Calculated properties

| compound | symmetry | system | functional | remark | result | observed |
|---|---|---|---|---|---|---|
| 2H-niobium diselenide | - | (0001) in-plane biaxial strain of +4.5% | rVV10 | - | mean atomic volume 25 Å^3/atom | unstrained NbSe2 (P63/mmc): volume = 21.44 Å³/atom (diffraction) |
| Au5Mn | No. 65 | - | DFT (LDA) | - | total magnetic moment per atom 0.7 μB per atom | - |
| TaGaBa2O6 | No. 225 | - | MACE-MPA-0+D3(BJ) (machine-learned potential) | - | softest optical mode frequency at q = 0 (negative if unstable) 128.8 cm⁻¹ | - |
| scheelite calcium tungstate | - | uniaxially strained by +2% along [001] | DFT (PBEsol) | - | softest optical mode frequency at q = 0 (negative if unstable) 72.60 cm⁻¹; ⟨ε∞⟩ 3.887; orientationally averaged refractive index in the long-wavelength limit 1.972; extraordinary minus ordinary refractive index 0.023 | unstrained CaWO4 (I41/a): electronic permittivity = 3.5 (single crystal, along c), refractive index = 1.92 (at 430 nm); unstrained CaWO4 (scheelite, I41/a): size of the birefringence = 0.017 (single crystal, natural gem mineral) |
| InYBr6 | No. 5 | - | rVV10 | - | polycrystalline shear modulus in the Voigt-Reuss-Hill approximation 7.15 GPa; aggregate Young's modulus Y (VRH) 18.44 GPa; highest Γ-point phonon frequency of the simulation cell 203.5 cm⁻¹; energy relative to the composition-weighted average of InBr3 and YBr3 in their C2/m forms 11.46 meV atom⁻¹; Voigt-Reuss-Hill Poisson ratio ν_VRH 0.289 | - |
| TiHfTe6 | No. 6 | - | rev-vdW-DF2 | - | mean atomic volume 29 Å^3/atom | - |
| Fe2YSi2 | No. 139 | - | DFT (PBEsol) | without LO-TO splitting | highest phonon wavenumber at q = 0 (without LO–TO splitting) 435 cm⁻¹ | - |
| VNbBr6 | No. 139 | - | DFT (PBEsol) | - | density of electronic states g(E) within roughly 0.4 eV on either side of the Fermi level 0.733 states/eV per atom; highest Γ-point phonon frequency of the simulation cell 224.8 cm⁻¹ | - |